When ZnPbS<sub>2</sub> (space group R-3m, rhombohedral) is calculated with PBEsol, the volume per atom is 20 Å^3/atom.
When Sn<sub>3</sub>SeTe<sub>2</sub> (space group C2/m, monoclinic) (-0.8% uniaxial deformation along [010]) is calculated with PBEsol, the volume per atom is 29 Å^3/atom.
We ran Stillinger-Weber (force field) on Zn<sub>6</sub>S<sub>5</sub>Te (space group P3m1, trigonal) and found that its volume per atom is 21 Å^3/atom.
When ordered Ga<sub>0.125</sub>Al<sub>0.875</sub>As (space group P-4m2, tetragonal) (under biaxial strain of +3% in the (001) plane) is calculated with GFN1-xTB (tight binding), the volume per atom is 22 Å^3/atom.
We ran PET-OMAD-S+D3(BJ) (machine-learned potential) on AlB5N6 (space group P-62m) (+1.5% biaxial strain in the (0001) plane) and found that its volume per atom is 9 Å^3/atom.
When α-iron is calculated with revPBE, the volume per atom is 12 Å^3/atom. Experiment gives it a volume of 11.78 Å³/atom (298 K, diffraction).
We ran PBE+D3(BJ) on Ag<sub>3</sub>InO<sub>2</sub> (space group R-3m, rhombohedral) and found that its volume per atom is 19 Å^3/atom.
We ran LDA on MgZnCl4 (space group P-4m2) (-2% uniaxial strain along [110]) and found that its volume per atom is 22 Å^3/atom.